Simulation summary

crystal; symmetry; system; experimental value; method; remark; result
Br3ClCuRb2; Amm2; fixed Rb2AgBr3Cl cell; -; r2SCAN+rVV10; -; maximum spin magnetic moment on a single atom 0.498 μB
perovskite GdO3Sc; -; under uniaxial strain of -3% in the [001] direction; -; PBEsol+SOC; -; "maximum spin magnetic moment on a single atom 6.740 μB; largest magnitude of the atomic orbital moment μL 0.017 μB"
Ba2LaO6Ru; P-1; +0.5% equibiaxial strain in (100); unstrained Ba2LaO6Ru (P-1): ordered moment = 1.96 μB (powder, for Ru, neutron diffraction); GGA-PBEsol; not the ground state; "maximum spin magnetic moment on a single atom 1.668 μB; strain energy per atom 0.391 meV/atom; average in-plane stress (tensile positive) 0.821 GPa"
GaO8V3; Cm; under uniaxial strain of -2.4% in the [010] direction; -; r2SCAN+D3(BJ); -; "maximum spin magnetic moment on a single atom 0.750 μB; strain energy per atom 5.014 meV/atom; uniaxial normal stress (compression negative) -6.027 GPa"
As2EuIO4; P4/mmm; -; -; HSE; -; maximum spin magnetic moment on a single atom 5.980 μB
ilmenite-type MnNiO3; -; (0001)-plane biaxial strain: -3%, cell clamped out of plane; unstrained MnNiO3 (R-3): ordered moment = 2.2 μB (for Mn, neutron diffraction); ωB97X; -; maximum spin magnetic moment on a single atom 2.778 μB
C6CrSi4Ti; Pmm2; -; -; HSE; -; maximum spin magnetic moment on a single atom 2.006 μB
CoInTi2; F-43m; -; -; HSE; doubtful; maximum spin magnetic moment on a single atom 1.654 μB
MnS4Sn; P2/m; [010], [001] shear strain component = +1.5%; -; HSE; -; maximum spin magnetic moment on a single atom 3.525 μB
NiO4W; P2/c; -; ordered moment = 2.25 μB (for Ni, by neutron diffraction, on a single crystal); PBEsol+SOC; not the ground state; "maximum spin magnetic moment on a single atom 1.527 μB; largest magnitude of the atomic orbital moment μL 0.158 μB"
As4BeGeMnSi; I-4; -; -; r²SCAN; -; maximum spin magnetic moment on a single atom 4.251 μB
Na2NiO2; P-3m1; -; -; HSE; -; maximum spin magnetic moment on a single atom 1.547 μB
stannite CoCu2S4Si; -; -; -; r²SCAN; not the ground state; maximum spin magnetic moment on a single atom 2.351 μB
Ba2IrNiO6; Fm-3m; (001)-plane biaxial strain: +3%, cell clamped out of plane; -; HSE; -; maximum spin magnetic moment on a single atom 1.797 μB
Cl2CrO2Sr2; I4/mmm; -; -; PBEsol+SOC; not the ground state; "maximum spin magnetic moment on a single atom 3.441 μB; largest magnitude of the atomic orbital moment μL 0.039 μB"
Co5Ir3Nb4; P2/m; -; -; GGA-PBEsol; doubtful; maximum spin magnetic moment on a single atom 0.286 μB
AsFeGa2S3; Cm; fixed Ga2AlAsS3 cell; -; HSE; -; maximum spin magnetic moment on a single atom 3.836 μB
Cs2KMoI6; Fm-3m; -; -; HSE; doubtful; maximum spin magnetic moment on a single atom 2.571 μB
pyrochlore Lu2O7V2; -; uniaxial [110] strain of +2.4%, laterally clamped; unstrained Lu2O7V2 (Fd-3m): ordered moment = 0.97 μB (powder, for V, 5 K, SQUID saturation moment per V); HSE; -; "maximum spin magnetic moment on a single atom 0.886 μB; strain energy per atom 6.560 meV/atom; uniaxial normal stress (compression negative) 7.707 GPa"
BaFe2O6; P-31m; -; -; LAK; not the ground state; maximum spin magnetic moment on a single atom 2.713 μB
MnWF6; R-3; -; -; HSE12s; -; maximum spin magnetic moment on a single atom 4.508 μB
BaMnWO6; P312; +1% uniaxial strain along [11-20]; -; r²SCAN; -; "maximum spin magnetic moment on a single atom 2.655 μB; strain energy per atom 0.638 meV/atom; uniaxial normal stress (compression negative) 1.427 GPa"
GaInMnTe4; I-4; -; -; HSE; not the ground state; "maximum spin magnetic moment on a single atom 4.500 μB; orientationally averaged effective hole mass (harmonic average) 0.267 m0"
CuO5Se2; C2/c; -; ordered moment = 0.52 μB (monoclinic, single crystal, for Cu, 6 K, single-crystal neutron diffraction); HISS; not the ground state; maximum spin magnetic moment on a single atom 0.788 μB
Cs3CuF6; P-1; P = 4 GPa; -; r²SCAN; -; maximum spin magnetic moment on a single atom 1.227 μB
wurtz-stannite Cu2MnS4Si; -; -; ordered moment = 4.1 μB (for Mn, 2 K, neutron powder diffraction); mBJ; -; maximum spin magnetic moment on a single atom 4.266 μB
CaF6Mn; R-3; -; -; HSE; -; maximum spin magnetic moment on a single atom 2.646 μB
Mg2MoO8Sc2W; C2/m; P = 15 GPa; -; GGA-PBEsol; not the ground state; maximum spin magnetic moment on a single atom 0.638 μB
BeMn4Se2Te3; Cm; -; -; r²SCAN; not the ground state; maximum spin magnetic moment on a single atom 4.574 μB
Cu2MnSe4Si; I-42m; (001)-plane biaxial strain: +1.6%, cell clamped out of plane; -; DFT-LDA; -; maximum spin magnetic moment on a single atom 4.110 μB
BrCs2F5KMo; I4mm; -1.5% equibiaxial strain in (001); -; GGA-PBEsol; -; "maximum spin magnetic moment on a single atom 1.871 μB; strain energy per atom 1.196 meV/atom; average in-plane stress (tensile positive) -0.483 GPa"
Br5CaClRe; P1; -; -; DFT-LDA; not the ground state; maximum spin magnetic moment on a single atom 2.230 μB